Relaxed structures from a DFT study of Se on O's site in BeO (P63mc)

They can include metastable forms and reference structures, such as a clean host or a free molecule. Learned potentials proposed many of the starting structures, and made any amorphous part.

A periodic cell (Be52O51Se), relaxed in HSE06 with forces of up to 0.32 eV/Å left:
104
Lattice="6.7271 6.991 0 -2.6908 9.3213 0 4.0363 2.3303 8.741" pbc="T T T"
Be 2.704 10.874 0.004
Be 1.339 13.194 0.001
Be 4.03 13.218 0.005
Se 6.735 8.548 1.633
O 4.021 3.854 1.651
O 1.384 3.971 1.652
O 5.307 6.14 1.653
O 0.013 6.207 1.652
O 2.694 6.23 1.651
O -1.289 8.469 1.656
O 1.334 8.54 1.653
O 3.944 8.535 1.653
O 0.098 10.848 1.656
O 2.725 10.88 1.652
O 5.355 10.974 1.655
O 4.02 13.231 1.652
Be 2.684 3.089 2.191
Be 3.999 5.38 2.186
Be 1.373 5.48 2.186
Be 0.023 7.725 2.19
Be 2.643 7.773 2.188
Be 1.413 10.095 2.184
Be 4.056 10.102 2.189
Be 2.691 12.431 2.181
Be 5.355 12.488 2.186
Be 4.024 14.773 2.188
Be 5.112 7.615 2.3
Be -1.08 9.94 2.302
Be 6.729 10.41 2.3
O 2.685 3.096 3.847
O 4.021 5.423 3.842
O 1.347 5.454 3.838
O 0.009 7.757 3.846
O 2.677 7.771 3.841
O 1.367 10.088 3.835
O 4.051 10.098 3.842
O 2.694 12.427 3.835
O 5.38 12.45 3.839
O 4.036 14.769 3.839
O 5.317 7.735 3.909
O 8.134 7.725 3.91
O 6.724 10.173 3.909
Be 6.728 8.546 4.349
Be 1.355 3.909 4.391
Be 4.034 3.875 4.36
Be 2.683 6.224 4.369
Be 5.376 6.194 4.39
Be 1.342 8.542 4.385
Be 4.012 8.551 4.405
Be 0.028 10.864 4.394
Be 2.701 10.867 4.36
Be 5.367 10.902 4.406
Be 4.039 13.217 4.362
Be 6.729 13.207 4.385
Be 5.391 15.51 4.409
O 4.037 3.883 6.014
O 2.679 6.229 6.003
O 5.397 6.211 6.014
O 1.343 8.547 6.032
O 6.728 8.548 6.013
O 9.426 8.534 6.017
O 4.028 8.553 6.038
O 2.693 10.86 5.997
O 5.371 10.882 6.039
O 8.072 10.89 6.014
O 4.05 13.211 6
O 6.733 13.206 6.032
O 5.38 15.52 6.044
Be 2.66 3.088 6.504
Be 4.035 5.479 6.497
Be 5.384 7.771 6.547
Be 6.726 10.101 6.548
Be 2.728 12.406 6.491
Be 2.687 7.775 6.563
Be 8.069 7.761 6.551
Be 1.348 10.1 6.558
Be 4.033 10.1 6.564
Be 5.388 12.432 6.559
Be 8.077 12.433 6.561
Be 4.035 14.749 6.566
Be 6.729 14.758 6.568
O 4.035 5.498 8.102
O 9.366 10.067 8.107
O 2.745 12.396 8.099
O 6.718 5.424 8.216
O 2.683 7.787 8.205
O 5.386 7.779 8.194
O 8.059 7.753 8.2
O 4.043 10.092 8.203
O 6.718 10.096 8.195
O 5.401 12.426 8.203
O 8.087 12.429 8.213
O 6.73 14.757 8.213
O 8.072 17.101 8.211
Be 4.038 3.883 8.36
Be 5.377 6.228 8.727
Be 4.04 8.546 8.736
Be 6.726 8.547 8.733
Be 9.398 8.539 8.729
Be 2.704 10.872 8.732
Be 5.382 10.873 8.737
Be 8.064 10.867 8.728
Be 4.049 13.188 8.733
Be 9.426 13.225 8.732

A periodic cell (Be52O51Se, charge -1, net moment 1 μB), relaxed in HSE06 with forces of up to 0.22 eV/Å left:
104
Lattice="6.7271 6.991 0 -2.6908 9.3213 0 4.0363 2.3303 8.741" pbc="T T T"
Be 1.364 8.536 0.022
Be 0.012 10.86 0.005
Be 2.701 10.886 0.008
Be 1.334 13.214 0.032
Be 4.034 13.219 0.004
O 5.383 6.077 1.573
O -0.001 6.204 1.644
O 2.609 6.185 1.564
O 3.927 8.636 1.572
O 5.359 10.985 1.648
O 4.031 13.221 1.649
O 1.363 3.945 1.651
O 4.012 3.878 1.666
O -1.264 8.463 1.653
O 1.356 8.528 1.662
Se 6.669 8.495 1.66
O 0.096 10.846 1.659
O 2.712 10.906 1.651
Be 2.693 3.102 2.186
Be 1.349 5.462 2.164
Be 3.995 5.56 2.227
Be 0.056 7.727 2.187
Be 2.792 7.684 2.23
Be 1.42 10.074 2.181
Be 4.051 10.12 2.166
Be 2.673 12.456 2.178
Be 5.357 12.488 2.184
Be 4.041 14.768 2.167
Be 4.948 7.522 2.344
Be -1.084 9.942 2.298
Be 6.719 10.38 2.293
O 2.683 3.093 3.845
O 1.353 5.457 3.83
O 1.37 10.097 3.839
O 4.053 10.099 3.833
O 2.698 12.426 3.837
O 5.379 12.452 3.841
O 4.034 14.769 3.832
O 4.024 5.388 3.903
O 8.147 7.724 3.917
O 0.004 7.757 3.851
O 2.65 7.793 3.906
O 6.731 10.183 3.913
O 5.354 7.755 3.982
Be 1.361 3.916 4.385
Be 4.035 3.861 4.371
Be 2.698 6.233 4.371
Be 5.369 6.202 4.397
Be 4.017 8.544 4.408
Be 1.332 8.551 4.391
Be 6.736 8.55 4.352
Be 0.033 10.867 4.389
Be 2.709 10.867 4.354
Be 5.368 10.901 4.397
Be 4.036 13.221 4.359
Be 6.734 13.21 4.375
Be 5.386 15.508 4.402
O 4.041 3.869 6.026
O 2.683 6.232 6.012
O 5.398 6.202 6.03
O 9.431 8.531 6.014
O 1.328 8.551 6.041
O 4.023 8.559 6.049
O 6.74 8.555 6.017
O 2.703 10.861 5.996
O 5.372 10.888 6.033
O 8.073 10.899 6.01
O 4.053 13.211 6.003
O 6.729 13.21 6.025
O 5.377 15.518 6.042
Be 2.663 3.088 6.5
Be 4.034 5.465 6.502
Be 5.383 7.77 6.534
Be 8.071 7.761 6.549
Be 6.727 10.105 6.545
Be 2.727 12.406 6.5
Be 2.682 7.78 6.561
Be 1.357 10.1 6.554
Be 4.041 10.101 6.569
Be 5.39 12.433 6.565
Be 8.079 12.445 6.553
Be 4.036 14.75 6.574
Be 6.723 14.761 6.576
O 4.03 5.483 8.111
O 9.365 10.067 8.092
O 2.745 12.399 8.109
O 6.72 5.424 8.222
O 2.684 7.783 8.203
O 5.368 7.76 8.171
O 8.06 7.753 8.181
O 4.051 10.095 8.206
O 6.719 10.099 8.175
O 5.401 12.429 8.209
O 8.08 12.453 8.186
O 6.724 14.769 8.218
O 8.094 17.094 8.188
Be 4.031 3.874 8.397
Be 5.371 6.215 8.73
Be 4.04 8.544 8.731
Be 6.708 8.537 8.701
Be 9.414 8.529 8.712
Be 2.712 10.872 8.738
Be 8.061 10.888 8.711
Be 9.422 13.222 8.731

A periodic cell (Be52O51Se, charge -2), relaxed in HSE06 with forces of up to 0.47 eV/Å left:
104
Lattice="6.7271 6.991 0 -2.6908 9.3213 0 4.0363 2.3303 8.741" pbc="T T T"
Be 2.731 10.857 0.013
Be 4.026 13.248 0.01
Be 3.197 6.521 0.205
Be 4.758 7.429 1.612
Se 6.528 8.441 1.64
O 3.984 3.83 1.66
O 1.352 3.941 1.658
O 0.011 6.208 1.656
O 2.701 6.242 1.741
O -1.304 8.454 1.665
O 1.287 8.541 1.661
O 0.038 10.837 1.659
O 2.684 10.913 1.659
O 5.346 10.972 1.663
O 4.039 13.201 1.661
O 5.343 5.952 1.784
O 3.789 8.674 1.813
Be 2.652 3.075 2.176
Be 1.362 5.471 2.17
Be 0.006 7.724 2.191
Be 1.383 10.096 2.176
Be 4.019 10.14 2.237
Be 2.684 12.44 2.17
Be 5.368 12.474 2.182
Be 4.031 14.734 2.229
Be 4.003 5.338 2.257
Be 2.592 7.82 2.28
Be -1.169 9.936 2.277
Be 6.694 10.341 2.272
O 2.682 3.098 3.829
O 1.342 5.457 3.835
O 1.367 10.095 3.828
O 2.704 12.439 3.819
O 5.391 12.457 3.845
O 4.008 5.43 3.876
O 8.124 7.723 3.888
O 0.01 7.76 3.858
O 2.651 7.778 3.907
O 4.047 10.145 3.883
O 6.718 10.17 3.888
O 4.062 14.757 3.874
O 5.35 7.768 4.043
Be 4.055 3.892 4.335
Be 1.337 3.915 4.364
Be 2.679 6.229 4.388
Be 5.388 6.252 4.378
Be 4.052 8.55 4.398
Be 6.688 8.532 4.367
Be 1.337 8.554 4.413
Be 0.016 10.855 4.362
Be 2.7 10.882 4.37
Be 5.372 10.909 4.407
Be 4.051 13.222 4.372
Be 6.737 13.211 4.392
Be 5.391 15.514 4.413
O 4.1 3.911 5.927
O 2.685 6.234 6.019
O 5.412 6.207 6.029
O 1.33 8.562 6.048
O 6.753 8.568 6.027
O 2.686 10.878 6.001
O 5.371 10.898 6.033
O 8.07 10.908 5.965
O 4.071 13.21 6.005
O 6.741 13.212 6.04
O 5.39 15.52 6.039
O 6.742 17.848 5.961
O 4.008 8.576 6.059
Be 2.72 3.123 6.354
Be 4.057 5.485 6.494
Be 8.07 7.771 6.545
Be 6.728 10.106 6.538
Be 2.736 12.422 6.487
Be 2.688 7.791 6.581
Be 5.389 7.785 6.583
Be 1.336 10.123 6.588
Be 4.029 10.105 6.571
Be 5.4 12.436 6.574
Be 8.092 12.425 6.588
Be 4.038 14.762 6.567
Be 6.731 14.764 6.589
O 9.536 10.163 7.854
O 4.049 5.499 8.1
O 6.69 10.155 8.139
O 2.773 12.414 8.095
O 6.726 5.426 8.215
O 5.309 7.743 8.175
O 8.089 7.711 8.15
O 2.665 7.79 8.215
O 4.035 10.11 8.207
O 5.401 12.441 8.216
O 8.102 12.428 8.216
O 6.73 14.755 8.226
O 8.079 17.119 8.214
Be 4.08 3.911 8.362
Be 5.373 6.267 8.705
Be 4.064 8.534 8.716
Be 9.257 8.722 8.725
Be 8.152 10.655 8.702
Be 2.683 10.875 8.731
Be 5.385 10.872 8.733
Be 4.046 13.199 8.733
Be 9.418 13.213 8.727
Be 5.374 15.537 8.739

A periodic cell (Be52O51Se, charge +2, net moment 2 μB), relaxed in HSE06:
104
Lattice="6.7271 6.991 0 -2.6908 9.3213 0 4.0363 2.3303 8.741" pbc="T T T"
Be 2.698 10.88 0.004
Be 1.349 13.198 0
Be 4.029 13.212 0.002
Se 6.747 8.544 1.545
O 1.347 3.891 1.66
O 4.024 3.871 1.662
O 0.014 6.19 1.656
O 2.697 6.214 1.661
O 5.351 6.213 1.661
O -1.291 8.462 1.655
O 1.329 8.538 1.653
O 3.948 8.544 1.657
O 0.085 10.857 1.66
O 2.711 10.886 1.659
O 5.333 10.974 1.656
O 4.007 13.24 1.659
Be 2.71 3.085 2.211
Be 3.996 5.378 2.201
Be 1.37 5.478 2.196
Be 0.031 7.708 2.197
Be 2.612 7.77 2.195
Be 1.416 10.09 2.192
Be 4.025 10.122 2.203
Be 2.689 12.432 2.196
Be 5.337 12.51 2.191
Be 4.042 14.76 2.205
Be -1.017 9.89 2.294
Be 6.671 10.543 2.336
Be 4.955 7.578 2.351
O 1.349 5.436 3.835
O 0.009 7.756 3.846
O 2.69 7.766 3.839
O 1.36 10.088 3.839
O 4.042 10.098 3.843
O 5.382 12.437 3.838
O 4.042 14.765 3.842
O 2.7 3.103 3.866
O 4.037 5.425 3.859
O 8.111 7.742 3.866
O 5.352 7.757 3.86
O 6.722 10.132 3.861
O 2.687 12.432 3.861
Be 1.365 3.902 4.394
Be 4.044 3.877 4.373
Be 2.681 6.223 4.374
Be 5.399 6.188 4.395
Be 1.344 8.54 4.388
Be 6.74 8.541 4.386
Be 4.005 8.568 4.414
Be 0.032 10.864 4.392
Be 2.694 10.865 4.369
Be 5.348 10.897 4.412
Be 4.046 13.211 4.369
Be 6.729 13.205 4.388
Be 5.394 15.502 4.408
O 2.681 6.23 6.011
O 5.4 6.222 6.016
O 1.344 8.547 6.03
O 4.037 8.542 6.034
O 6.733 8.545 6.011
O 9.418 8.528 6.02
O 2.7 10.854 6.008
O 5.377 10.877 6.033
O 8.061 10.88 6.018
O 4.062 13.208 6.008
O 6.737 13.204 6.029
O 5.385 15.524 6.038
O 4.04 3.883 6.135
Be 4.036 5.54 6.489
Be 9.336 10.048 6.492
Be 2.791 12.371 6.485
Be 8.068 7.749 6.56
Be 2.681 7.784 6.565
Be 5.39 7.779 6.559
Be 1.351 10.088 6.561
Be 4.044 10.086 6.566
Be 6.714 10.097 6.559
Be 5.405 12.429 6.564
Be 8.07 12.438 6.563
Be 4.05 14.753 6.565
Be 6.734 14.755 6.571
Be 4.049 3.882 7.932
O 4.038 5.473 8.149
O 2.735 12.404 8.14
O 6.725 5.428 8.217
O 2.687 7.778 8.209
O 5.39 7.765 8.207
O 8.072 7.762 8.211
O 4.045 10.088 8.204
O 6.727 10.091 8.203
O 9.395 10.084 8.157
O 5.399 12.424 8.209
O 8.082 12.427 8.215
O 6.729 14.759 8.218
O 8.073 17.099 8.215
Be 5.397 6.225 8.718
Be 4.041 8.54 8.736
Be 6.729 8.543 8.735
Be 9.411 8.527 8.719
Be 2.709 10.843 8.729
Be 5.382 10.87 8.735
Be 8.045 10.882 8.727
Be 4.074 13.2 8.729
Be 9.399 13.233 8.73

A periodic cell (Be52O51Se, charge +6), relaxed in DD-RSH-CAM with forces of up to 0.13 eV/Å left:
104
Lattice="6.7271 6.991 0 -2.6908 9.3213 0 4.0363 2.3303 8.741" pbc="T T T"
Se 1.104 0.916 1.641
O -0.02 6.2 1.632
O 2.677 6.23 1.648
O -1.363 8.552 1.636
O 4.008 8.551 1.649
O -0.015 10.892 1.641
O 2.705 10.902 1.646
O 1.319 3.879 1.653
O 4.012 3.889 1.664
O 5.367 6.248 1.65
O 1.305 8.565 1.653
O 5.37 10.894 1.651
O 3.995 13.228 1.659
Be 0.099 7.64 2.114
Be 1.519 10.068 2.105
Be 2.678 3.269 2.233
Be 3.982 5.427 2.17
Be 1.358 5.486 2.176
Be 2.659 7.762 2.169
Be 4.055 10.103 2.186
Be 2.668 12.438 2.171
Be 5.325 12.467 2.17
Be 3.878 14.688 2.234
Be 5.01 7.604 2.317
Be 6.691 10.521 2.324
Be 0.011 9.322 3.493
O 1.313 5.463 3.82
O 4.021 5.454 3.834
O 8.142 7.742 3.773
O 2.708 7.76 3.825
O 5.381 7.78 3.812
O -0.015 7.851 3.799
O 1.274 10.08 3.792
O 4.013 10.1 3.827
O 6.712 10.114 3.819
O 5.364 12.446 3.821
O 3.984 14.748 3.832
O 2.674 3.177 3.851
O 2.647 12.425 3.927
Be 4.002 3.952 4.317
Be 1.312 3.943 4.408
Be 2.676 6.21 4.376
Be 5.343 6.222 4.401
Be 4.025 8.565 4.402
Be 6.626 8.614 4.41
Be 2.714 10.845 4.354
Be 5.331 10.894 4.392
Be 6.706 13.132 4.403
Be 4.047 13.205 4.352
Be 1.495 8.41 4.514
Be -0.017 11.082 4.48
Be 5.208 15.431 4.494
O 2.667 6.238 6.003
O 5.368 6.242 6.005
O 1.331 8.543 6.038
O 4.021 8.552 6.016
O 6.71 8.563 5.993
O 9.384 8.561 6.014
O 2.656 10.861 5.994
O 5.358 10.886 6.006
O 8.037 10.897 6.01
Be 2.691 12.416 6.026
O 4.018 13.214 6.016
O 6.706 13.22 6.001
O 5.344 15.536 6.029
O 4.029 3.889 6.186
Be 4.016 5.576 6.519
Be 1.303 10.089 6.546
Be 4.042 10.087 6.521
Be 9.287 10.075 6.546
Be 5.386 12.423 6.524
Be 2.688 7.773 6.589
Be 5.369 7.795 6.556
Be 8.022 7.774 6.567
Be 6.698 10.117 6.556
Be 8.058 12.452 6.56
Be 3.992 14.786 6.556
Be 6.702 14.751 6.577
Be 3.955 3.94 7.954
O 4.021 5.474 8.172
O 6.705 5.457 8.193
O 2.669 7.777 8.216
O 5.368 7.777 8.197
O 8.051 7.783 8.2
O 4.019 10.105 8.181
O 6.705 10.113 8.199
O 9.381 10.106 8.178
O 5.373 12.437 8.188
O 8.063 12.44 8.203
O 6.7 14.767 8.207
O 8.04 17.097 8.186
Be 4.144 13.289 8.549
Be 2.668 10.738 8.554
O 2.607 12.478 8.593
Be 5.358 6.247 8.701
Be 4.024 8.517 8.695
Be 6.704 8.561 8.714
Be 9.375 8.556 8.701
Be 5.377 10.874 8.666
Be 8.042 10.899 8.715
Be 6.75 13.226 8.7
Be 9.393 13.216 8.721
Be 8.04 15.521 8.717
Be 5.376 15.568 8.717

A periodic cell (Be52O51Se, charge +5, net moment 1 μB), relaxed in DD-RSH-CAM with forces of up to 0.20 eV/Å left:
104
Lattice="6.7271 6.991 0 -2.6908 9.3213 0 4.0363 2.3303 8.741" pbc="T T T"
Se 0.974 1.131 1.579
O 0.003 6.159 1.624
O -1.327 8.341 1.606
O 1.298 8.558 1.647
O 2.701 10.886 1.646
O 5.384 10.877 1.646
O 1.354 3.929 1.657
O 4.023 3.887 1.668
O 2.69 6.239 1.653
O 5.379 6.235 1.651
O 4.013 8.546 1.653
O -0.051 10.928 1.661
O 3.993 13.19 1.664
Be 0.025 7.627 2.062
Be 1.514 10.055 2.112
Be 2.689 3.258 2.238
Be 4.003 5.425 2.17
Be 1.368 5.491 2.181
Be 2.649 7.765 2.177
Be 4.064 10.097 2.185
Be 2.675 12.434 2.172
Be 5.338 12.451 2.164
Be 3.992 14.708 2.201
Be 5.013 7.583 2.321
Be 6.723 10.483 2.295
Be -0.089 9.339 3.346
O 1.319 5.474 3.828
O 4.018 5.455 3.837
O 2.689 7.776 3.829
O 5.376 7.779 3.815
O -0.029 7.872 3.803
O 1.234 10.06 3.766
O 4.01 10.101 3.823
O 6.72 10.117 3.815
O 5.371 12.444 3.819
O 3.999 14.756 3.841
O 2.673 3.17 3.867
O 8.127 7.761 3.901
O 2.648 12.428 3.925
Be 3.998 3.948 4.311
Be 2.703 10.845 4.341
Be 4.057 13.219 4.339
Be 1.312 3.947 4.404
Be 2.67 6.227 4.375
Be 5.357 6.216 4.387
Be 4.02 8.565 4.4
Be 6.679 8.585 4.399
Be 5.342 10.891 4.384
Be 6.705 13.162 4.39
Be 1.435 8.453 4.479
Be -0.042 11.042 4.492
Be 5.221 15.469 4.511
O 2.666 6.24 6.002
O 5.374 6.243 6
O 1.328 8.551 6.032
O 4.019 8.553 6.014
O 6.713 8.565 6.003
O 9.394 8.565 6.039
O 2.656 10.858 5.974
O 5.355 10.889 6.006
O 8.038 10.898 6.013
Be 2.695 12.41 6.015
O 4.019 13.212 6.012
O 6.704 13.226 6.002
O 5.343 15.534 6.058
O 4.034 3.89 6.189
Be 4.02 5.588 6.508
Be 5.373 7.8 6.549
Be 4.033 10.091 6.53
Be 9.286 10.072 6.547
Be 5.383 12.426 6.524
Be 2.679 7.78 6.575
Be 8.031 7.775 6.579
Be 1.314 10.094 6.564
Be 6.693 10.116 6.554
Be 8.053 12.454 6.554
Be 3.996 14.782 6.56
Be 6.705 14.758 6.577
Be 3.956 3.95 7.923
O 4.024 5.489 8.155
O 6.706 5.456 8.2
O 2.67 7.776 8.207
O 5.38 7.78 8.188
O 8.057 7.782 8.212
O 4.023 10.097 8.175
O 6.705 10.116 8.2
O 9.384 10.113 8.18
O 5.365 12.439 8.195
O 8.062 12.439 8.201
O 6.703 14.762 8.209
O 8.045 17.086 8.193
O 2.582 12.496 8.589
Be 4.141 13.29 8.591
Be 5.368 6.258 8.707
Be 4.033 8.509 8.694
Be 6.714 8.565 8.723
Be 9.392 8.551 8.715
Be 2.674 10.672 8.721
Be 5.367 10.87 8.678
Be 8.043 10.895 8.72
Be 6.747 13.224 8.704
Be 9.396 13.218 8.717
Be 8.041 15.515 8.731
Be 5.382 15.565 8.725

A periodic cell (Be52O51Se, charge +4), relaxed in DD-RSH-CAM:
104
Lattice="6.7271 6.991 0 -2.6908 9.3213 0 4.0363 2.3303 8.741" pbc="T T T"
Be 0.009 6.195 0.023
Be 2.703 6.21 0.027
Be 1.335 8.533 0.007
Be 2.679 10.892 0.025
Be 1.363 13.202 0.021
Be 4.031 13.214 0.016
Be 1.439 3.896 0.081
Be 5.41 6.134 0.079
Be 3.916 8.601 0.086
Be 5.27 10.95 0.088
Se 6.563 8.646 1.089
O -1.329 8.52 1.643
O 1.315 3.867 1.741
O 4.006 3.883 1.722
O -0.002 6.204 1.678
O 2.689 6.216 1.703
O 5.346 6.247 1.741
O 1.304 8.545 1.661
O 3.907 8.554 1.714
O 0.032 10.872 1.664
O 2.69 10.891 1.676
O 5.311 10.987 1.713
O 4.006 13.258 1.67
Be 2.685 3.08 2.227
Be 3.987 5.398 2.212
Be 1.351 5.502 2.219
Be 0.006 7.732 2.206
Be 2.573 7.784 2.225
Be 1.39 10.092 2.191
Be 2.701 12.431 2.192
Be 5.324 12.537 2.223
Be 4.045 14.773 2.228
Be -1.047 9.916 2.26
Be 3.99 10.135 2.261
Be 4.897 7.593 2.428
Be 6.64 10.616 2.429
O 1.325 5.451 3.847
O 8.064 7.769 3.801
O 1.343 10.085 3.835
O -0.005 7.773 3.858
O 2.673 7.772 3.862
O 5.351 7.775 3.878
O 4.032 10.095 3.875
O 6.7 10.135 3.881
O 2.708 12.423 3.854
O 5.385 12.441 3.858
O 4.055 14.772 3.851
O 2.692 3.103 3.962
O 4.037 5.432 3.97
Be 4.089 3.849 4.224
Be 1.289 3.944 4.393
Be 5.473 6.235 4.39
Be 2.604 6.265 4.372
Be 1.33 8.544 4.408
Be 6.721 8.556 4.396
Be 0.011 10.792 4.359
Be 2.688 10.843 4.37
Be 4.07 13.22 4.372
Be 6.708 13.229 4.413
Be 5.392 15.516 4.414
Be 3.997 8.571 4.452
Be 5.328 10.9 4.45
Be 2.639 3.073 5.942
Be 4.032 5.496 5.925
O 2.677 6.221 6.02
O 5.405 6.204 6.024
O 6.734 8.538 6.036
O 9.421 8.525 6.008
O 2.714 10.817 5.995
O 8.062 10.883 6.025
O 4.104 13.213 5.997
O 4.019 3.89 6.114
O 1.35 8.543 6.051
O 4.045 8.516 6.062
O 5.386 10.869 6.062
O 6.755 13.208 6.054
O 5.39 15.545 6.05
Be 2.955 12.277 6.456
Be 2.689 7.774 6.588
Be 5.39 7.757 6.591
Be 8.072 7.763 6.586
Be 4.064 10.05 6.582
Be 1.358 10.077 6.567
Be 6.721 10.081 6.583
Be 5.442 12.426 6.579
Be 8.076 12.436 6.589
Be 4.071 14.753 6.574
Be 6.739 14.763 6.587
Be 4.164 3.813 7.656
O 2.802 12.368 8.029
O 6.74 5.432 8.242
O 2.696 7.747 8.236
O 4.055 10.061 8.217
O 6.752 10.085 8.234
O 5.412 12.42 8.225
O 6.73 14.765 8.245
O 8.078 17.099 8.228
O 5.392 7.72 8.251
O 8.104 7.791 8.255
O 8.09 12.419 8.256
O 4.077 5.227 8.55
O 9.622 10.173 8.553
Be 2.727 10.832 8.71
Be 4.089 13.193 8.712

A periodic cell (Be52O51Se, charge +3, net moment 1 μB), relaxed in DD-RSH-CAM with forces of up to 0.20 eV/Å left:
104
Lattice="6.7271 6.991 0 -2.6908 9.3213 0 4.0363 2.3303 8.741" pbc="T T T"
Be -1.346 8.399 0.08
Be 0.114 10.926 0.079
Se 6.96 8.406 1.336
O 1.379 3.883 1.627
O 0.033 6.167 1.637
O 2.719 6.204 1.637
O 5.375 6.181 1.632
O 4.015 8.518 1.629
O 5.394 10.905 1.629
O -1.265 8.417 1.699
O 1.356 8.517 1.65
O 0.136 10.842 1.702
O 2.745 10.86 1.658
O 1.361 13.172 1.664
O 4.027 13.197 1.662
Be 2.733 3.079 2.211
Be 4.016 5.369 2.163
Be 1.399 5.47 2.168
Be 0.066 7.669 2.209
Be 2.652 7.759 2.171
Be 1.457 10.061 2.197
Be 4.069 10.086 2.178
Be 2.71 12.402 2.166
Be 5.367 12.465 2.167
Be 4.055 14.718 2.213
Be 4.995 7.536 2.304
Be 6.736 10.542 2.298
Be -0.957 9.848 2.39
O 1.363 5.416 3.807
O 4.051 5.422 3.826
O 0.034 7.728 3.85
O 5.394 7.747 3.793
O 2.713 7.755 3.816
O 1.382 10.06 3.835
O 4.062 10.075 3.82
O 6.742 10.089 3.789
O 5.402 12.409 3.816
O 4.061 14.745 3.834
O 2.707 3.088 3.852
O 8.148 7.708 3.903
O 2.694 12.416 3.94
Be 4.008 3.897 4.277
Be 2.686 6.219 4.344
Be 2.712 10.787 4.337
Be 4.109 13.218 4.335
Be 1.362 3.885 4.363
Be 5.422 6.188 4.365
Be 1.364 8.511 4.386
Be 4.034 8.544 4.387
Be 6.765 8.518 4.361
Be 0.054 10.838 4.398
Be 5.369 10.866 4.384
Be 6.749 13.18 4.379
Be 5.42 15.477 4.423
O 2.676 6.231 5.972
O 5.414 6.23 5.98
O 1.348 8.538 6.026
O 4.044 8.543 6.013
O 6.74 8.54 5.986
O 2.696 10.851 6
O 5.374 10.867 6.011
O 8.047 10.868 5.974
Be 2.726 12.397 5.953
O 4.051 13.195 5.998
O 6.728 13.185 6.02
O 5.386 15.497 6.04
O 6.734 17.823 6.008
O 4.045 3.874 6.129
Be 4.043 5.605 6.45
Be 8.065 7.726 6.541
Be 2.684 7.782 6.545
Be 5.4 7.788 6.532
Be 9.277 10.001 6.462
Be 6.706 10.09 6.538
Be 8.065 12.427 6.534
Be 1.351 10.074 6.557
Be 4.045 10.09 6.555
Be 5.393 12.411 6.556
Be 4.047 14.744 6.554
Be 6.738 14.735 6.562
Be 3.929 3.944 7.779
O 4.023 5.511 8.063
O 9.344 10.07 8.073
O 6.723 5.412 8.215
O 8.068 7.744 8.193
O 2.687 7.776 8.197
O 5.393 7.771 8.18
O 4.018 10.111 8.204
O 6.71 10.092 8.184
O 5.36 12.422 8.212
O 8.078 12.418 8.189
O 6.73 14.742 8.214
O 8.078 17.09 8.219
O 2.457 12.557 8.611
Be 5.394 6.235 8.678
Be 4.046 8.527 8.717
Be 6.731 8.543 8.71
Be 9.397 8.517 8.683
Be 5.377 10.862 8.735
Be 8.044 10.869 8.691
Be 6.747 13.195 8.731
Be 9.407 13.222 8.69
Be 5.395 15.524 8.726
Be 8.064 15.515 8.731

A periodic cell (Be52O51Se, charge +2), relaxed in DD-RSH-CAM with forces of up to 0.12 eV/Å left:
104
Lattice="6.7271 6.991 0 -2.6908 9.3213 0 4.0363 2.3303 8.741" pbc="T T T"
Be 0 6.191 0.017
Be 2.686 6.202 0.001
Be 2.692 10.872 0.011
Be 1.353 13.19 0.008
Be 4.03 13.203 0.005
Be 1.428 3.896 0.106
Be 5.302 10.897 0.11
Se 6.724 8.74 1.457
O -1.31 8.518 1.641
O 3.917 8.56 1.641
O 0.119 10.877 1.648
O 4.036 3.883 1.678
O 1.409 4.003 1.725
O 0.007 6.224 1.67
O 2.701 6.24 1.669
O 5.322 6.189 1.657
O 1.323 8.547 1.651
O 2.719 10.894 1.662
O 5.33 11.008 1.723
O 4.019 13.251 1.656
Be 2.715 3.113 2.216
Be 4.008 5.408 2.179
Be 1.376 5.52 2.215
Be 0.014 7.745 2.193
Be 5.058 7.654 2.213
Be 2.625 7.79 2.186
Be -1.028 9.967 2.218
Be 1.419 10.098 2.186
Be 4.023 10.128 2.224
Be 2.704 12.438 2.182
Be 5.345 12.527 2.218
Be 4.03 14.782 2.179
Be 6.724 10.518 2.402
O 0.001 7.779 3.849
O 2.684 7.779 3.842
O 5.367 7.778 3.801
O 8.081 7.774 3.802
O 1.355 10.095 3.836
O 4.041 14.778 3.824
O 2.696 3.109 3.87
O 4.034 5.425 3.93
O 1.343 5.471 3.86
O 4.042 10.1 3.854
O 6.724 10.183 3.934
O 2.694 12.431 3.853
O 5.377 12.464 3.861
Be 4.046 3.834 4.287
Be 5.437 6.24 4.336
Be 1.352 3.93 4.416
Be 2.642 6.26 4.354
Be 1.341 8.55 4.387
Be 4.019 8.561 4.39
Be 6.728 8.575 4.375
Be 0.014 10.859 4.369
Be 2.694 10.854 4.367
Be 5.35 10.916 4.428
Be 4.049 13.228 4.369
Be 6.72 13.229 4.399
Be 5.387 15.529 4.38
Be 4.04 5.459 6.028
O 2.693 6.212 6.021
O 5.393 6.21 6.001
O 1.352 8.531 6.037
O 4.041 8.523 6.029
O 6.716 8.532 6.012
O 9.4 8.505 5.993
O 2.696 10.838 5.998
O 5.362 10.878 6.047
O 8.051 10.884 6.029
O 4.066 13.212 6.006
O 6.743 13.204 6.043
O 5.375 15.522 6.025
O 4.039 3.882 6.169
Be 9.281 10.008 6.493
Be 2.834 12.341 6.484
Be 8.052 7.735 6.556
Be 2.696 7.765 6.577
Be 5.376 7.759 6.569
Be 1.344 10.074 6.551
Be 4.04 10.068 6.567
Be 6.694 10.089 6.558
Be 5.41 12.427 6.568
Be 8.071 12.429 6.581
Be 4.047 14.747 6.566
Be 6.731 14.753 6.57
Be 4.04 3.746 7.869
O 9.355 10.022 8.098
O 2.76 12.354 8.094
O 6.716 5.418 8.229
O 2.702 7.722 8.227
O 5.367 7.712 8.223
O 8.053 7.739 8.208
O 4.038 10.058 8.206
O 6.707 10.073 8.199
O 5.403 12.416 8.208
O 8.091 12.418 8.232
O 6.728 14.751 8.222
O 8.069 17.077 8.205
O 4.039 5.147 8.661
Be 9.397 8.506 8.718
Be 2.705 10.834 8.719
Be 5.372 10.857 8.737
Be 8.031 10.86 8.72
Be 4.077 13.184 8.723
